half-Heusler TiFeSb(100) was studied in r2SCAN, where its surface formation energy equals 1.60 J m-2. Sc2Pd3Ag3 (space group P6_3/mmc) was studied in r2SCAN, where its atomic volume equals 16.7 A^3/atom. AgZnInTe3 (space group Cm) was studied in derived from HSE06, and from the study of doping limits (r²SCAN, against HSE06's band edges), where its energy difference between the n-type and p-type doping limits equals 0.86 eV. Within r2SCAN, the (100) surface of Gd4SiS3 (space group I4/mmm) is found to have an adsorption energy of the undissociated H2 molecule with the r²SCAN meta-GGA of -0.20 eV. Sb4Se3S3 (space group Pmc21) was studied in HSE06, where its theoretical minimum direct band gap equals 1.60 eV. In the lab, Sb4Se3S3 (alloy, Pnma) shows a band gap of 1.33 eV (nanostructure, optical absorption). Pt17WO36 (space group P-3m1) was studied in HSE06, where its theoretical bandgap equals 0.83 eV. Within r2SCAN, Ni5GaAl2 (space group I4/mmm) is found to have an average formation energy E_f for a vacancy set of 0.76 eV. Ti3SbH (space group Pm-3m) was studied in PBEsol, where its magnetization M equals 0.00 μB per atom. Within r2SCAN, Al5C3N(0001) (space group P6_3mc) (remark: may be polar) is found to have a surface formation energy of 1.33 J m-2. YSc2Mg2 (space group Cmcm) was studied in r2SCAN, where its calculated density equals 2.97 g/cc, its energy above the convex hull of competing phases equals 34 meV/atom, its cohesive energy Ec equals 3.15 eV per atom and its total DOS at the Fermi energy equals 0.98 per eV per atom. Within HSE06, Pb2SiO6 (space group C2/c) is found to have a theoretical minimum direct band gap of 1.54 eV. Within r2SCAN, LaIr5Si2(112) (space group Immm) is found to have a vacuum work function of 4.18 eV. PbSnO3 (space group I4/m) was studied in r2SCAN, where its theoretical bandgap equals 2.03 eV. When PbSnO3 (Fd-3m) is measured, the band gap is 2.8 eV (powder, UV-vis diffuse reflectance). HfTaMn (space group I4mm) was studied in r2SCAN, where its formation energy from the elements equals 0.01 eV per atom. Within r2SCAN, Gd3InO6 (space group R-3) is found to have a magnetization M of 0.00 μB per atom. Within r2SCAN, Ca8Mg8ZrO4(AsO4)7F8(001) (space group C2) is found to have a surface formation energy of 0.80 J m-2.